DFT results

[PET-MAD-S 1.6 (machine-learned potential)] rutile titanium(IV) oxide, -1.5% biaxial strain in the (100) plane: energy relative to the unstrained cell = 4.641 meV/atom, mean in-plane stress, positive in tension = -4.667 GPa
[PBE+D3] indium(II) telluride (InTe) (C2/m), on the lattice of InSe (remark: doubtful: it relaxed to a cell whose proportions differ from the given one's by over 8%): calculated smallest direct gap = 0.449 eV [lab value: unstrained InTe (tetragonal TlSe-type, I4/mcm): band gap 0.4 eV (77 K, scanning tunnelling spectroscopy)]